crystal; space group; case; method; remark; result; lab value
orthorhombic K2PdS2; No. 71; -; r²SCAN; -; "minimum optical phonon frequency ω_min at the Γ point (imaginary modes negative) 88.29 cm^-1; mean clamped-ion dielectric constant 5.171; n_∞ (orientational average) 2.274"; -
La2S2HF; P-6m2; -; r²SCAN; -; cell volume per atom 19.0 Å³/atom; -
tetragonal CuAgHgSnS4; No. 82; biaxially strained by +0.75% in the (001) plane; HSE; -; "calculated minimum direct band gap 0.851 eV; E_strain 0.437 meV/atom; mean biaxial stress (tension positive) 0.466 GPa"; -
rhombohedral CaMgZnWO6; No. 146; -; GGA-PBEsol; -; compression modulus 138 GPa; -
Sc7InN8; P4/mmm; -; HSE; -; calculated minimum direct band gap 1.058 eV; -
tetragonal lanthanum orthovanadate; -; under an applied pressure of 1.5 GPa; HSE; -; calculated bandgap 4.59 eV; LaVO4 (monoclinic monazite, P21/c) at ambient pressure: band gap 3.5 eV (powder)
orthorhombic La2Co2NiPtAs4; No. 21; -; GGA-PBEsol; -; "VRH Poisson's ratio 0.335; polycrystalline longitudinal elastic wave velocity v_l 4.167 km s⁻¹; transverse wave speed c_T in a polycrystalline solid 2.075 km s⁻¹; elastic-constant Debye temperature T_D 267.1 K"; -
rhombohedral SrRhF6; No. 148; -; vdW-DF-cx; -; "average DOS within approximately ±0.2 eV of the Fermi level 0.946 states/eV per atom; spin polarization ratio near the Fermi energy -97.17 %; largest on-site spin moment 0.642 μB"; -
VRh; Cmmm; +4.5% biaxial strain in the (100) plane, other dimensions held; TM; -; "average DOS within approximately ±0.2 eV of the Fermi level 0.747 states/eV per atom; Fermi-surface average of v_F 2.446 10⁵ m/s; E_strain 81.86 meV/atom; mean biaxial stress (tension positive) 19.91 GPa"; -
trigonal Sc2BAlN4; No. 156; -; r²SCAN; -; cell volume per atom 11.3 Å³/atom; -
orthorhombic Nb3CN2; No. 46; -; GGA-PBEsol; -; compression modulus 291 GPa; -
monoclinic LaGaOSeS; No. 11; -; BEEF-vdW; -; energy of mixing ΔE_mix (reference states: LaGaOS2 and LaGaOSe2, both in space group Pbcm) 8.121 meV/atom; -
monoclinic ordered Na0.5Li0.5ZnI3; No. 8; -; r2SCAN+D3(BJ); -; conduction-band effective mass 0.36 m₀; -
orthorhombic BaS3 (barium trisulfide); No. 41; -; SOGGA; without LO-TO splitting; highest-frequency Γ mode without LO–TO splitting 477 cm^-1; -
Ba2CuAgCd2S5; Cm; -; r²SCAN; without LO-TO splitting; highest-frequency Γ mode without LO–TO splitting 304 cm^-1; -
Mn2Fe2HfZrSi4; C222; +3.6% shear strain between [010] and [001]; SOGGA; -; "average DOS within approximately ±0.2 eV of the Fermi level 0.722 states/eV per atom; spin polarization ratio near the Fermi energy -32.46 %; largest on-site spin moment 2.281 μB"; -
cubic Fr2NaAlF6; No. 225; -; GGA-PBEsol; -; cell volume per atom 16.5 Å³/atom; -
orthorhombic CuBiTiS4; No. 74; -; GGA-PBEsol; without LO-TO splitting; highest-frequency Γ mode without LO–TO splitting 344 cm^-1; -
orthorhombic Ba2Cd2Au4ZnCu; No. 21; in the unit cell of Ba2Cd2Au4ZnAg; HSE; -; calculated bandgap 0.00 eV; -
cubic Al5AgS8; No. 216; -; HSE; -; calculated minimum direct band gap 2.408 eV; -
rhombohedral CoCrF6; No. 148; -; PET-OMat-S (machine-learned potential); "not the ground state; without LO-TO splitting"; highest-frequency Γ mode without LO–TO splitting 699 cm^-1; -
Al3PAs2; I-4m2; +0.8% biaxial strain in the (110) plane; PET-OMat-S+D3(BJ) (machine-learned potential); without LO-TO splitting; highest-frequency Γ mode without LO–TO splitting 431 cm^-1; -
AgPS; Pnma; at 3 GPa; HISS; -; calculated bandgap 1.23 eV; -
tetragonal Ba2HfS2Se2; No. 139; biaxially strained by +1.2% in the (001) plane; GGA-PBEsol; -; "E_strain 3.453 meV/atom; mean biaxial stress (tension positive) 1.660 GPa"; -